First-principles data

Compound	Symmetry	System	Method	Remark	Result	lab value
ZrHfO₄	No. 7	neutral Zr vacancy, cell size N_atoms = 24	DFT (LDA)	doubtful: the moment doesn't fit the electron count, so bands are partly filled on this k-mesh	total spin magnetic moment of the cell 2.585 Bohr magnetons; max. atomic spin moment ms 0.470 Bohr magnetons	-
ZnMgSe₂	No. 156	-	HSE06@PBE	-	calculated direct band gap 2.656 eV	-
ZnCdTeSe	No. 160	-	DFT (LDA)	doubtful: the cell and its end members may not have kept one structure	CdZnTe₂–CdZnSe₂ mixing energy (R3m endmembers as reference) 56.71 meV per atom	-
AuPt₃Sr₄As₄	No. 25	neutral Pt vacancy (site 2 of 3), 24-atom cell, μi = μi(pure element)	DFT-PBEsol	doubtful: it includes the strain energy of another functional's geometry	formation energy 1.02 eV	-
GaAl₃N₄	-	two-dimensional (2D) nanosheet	DFT-r2SCAN	-	electron affinity (EA) 2.19 eV	-
WMoO6	Pm	sheet, 1 layer	rev-vdW-DF2	doubtful	electron affinity (EA) 7.24 eV	-
AlB2-type YB₂ (11-20)	-	8.2 Å slab	DFT-r2SCAN	-	average DOS within approximately ±0.2 eV of the Fermi level 0.345 states/eV per atom	-
β-Sn₃N₄ (0001)	-	6.9 Å slab	DFT-r2SCAN	-	IP 6.06 eV	Sn3N4 (Fd-3m): ionisation energy = 5.9 eV (film)
MgBeO₂ (11-20)	No. 156	7.6 Å slab	DFT (LDA)	-	calculated electronic band gap 3.43 eV	-
ZrHf₃S₅Se₃	No. 8	vanadium substitutional on Hf (next to 4 S and 2 Se), substitution level 1/6	DFT (LDA)	-	total spin magnetic moment of the cell 1.005 Bohr magnetons; max. atomic spin moment ms 1.045 Bohr magnetons	-
Ag₃Rh	No. 65	-	revTPSS	doubtful: it includes the strain energy of another functional's geometry	formation energy per atom 0.17 eV per atom	-
Ti₈CN₃ (100)	No. 65	3.5 Å slab	DFT-PBEsol	-	vacuum work function 3.67 eV	-
AlScN₂ (11-20)	No. 156	10.0 Å slab	DFT-r2SCAN	-	mean nearest-neighbour (NN) spacing 1.904 Å; extent of the slab's atomic coordinates along the surface normal 8.605 Å; minimum nearest-neighbour distance 1.806 Å	-
B31 NiSi	-	-	DFT-PBEsol	-	volume per atom 11.8 Å^3/atom	volume = 12.09 Å³/atom (diffraction)
BiBr₃	No. 12	-	r2SCAN+D3(BJ)	-	me* 0.67 m_0	-
Ge₅HfN₈	No. 82	In substitutional on Ge (site 2 of 2), substitution level 1/10	DFT-PBE	-	max. atomic spin moment ms 0.124 Bohr magnetons	-